Calculated properties

Formula  Space group  Functional  Result  expt.
La2S5Zr  Pnma, No. 62  SCAN  formation energy from the elements -2.3 eV per atom  -
zinc-blende BeS  F-43m  PBE+D3  mean atomic volume 14 Å³/atom  -
AlHO2  Pmn2_1, No. 31  LDA  K0 198 GPa  bulk modulus 162.9 GPa (single crystal, Brillouin scattering)
CrP4  C2/c, No. 15  r2SCAN  Cr spin moment 1.54 μ_B  -
wolframite-type MgO4W  P2/c, No. 13  r2SCAN+D4  mean atomic volume 11 Å³/atom  volume 11.00 Å³/atom (diffraction)
filled skutterudite CeP12Ru4  -  vdW-DF3-opt2  Ce spin moment 0.00 μ_B  -
L12-ordered CrPt3  -  r2SCAN0  a-axis lattice constant 3.901 Å  a = 3.874 Å (quoted Cr-Cr distance along the cube edge)
Ba3Se9Ta2  P2_1/c, No. 14  BEEF-vdW  mean atomic volume 30 Å³/atom  volume 28.37 Å³/atom (273 K, diffraction)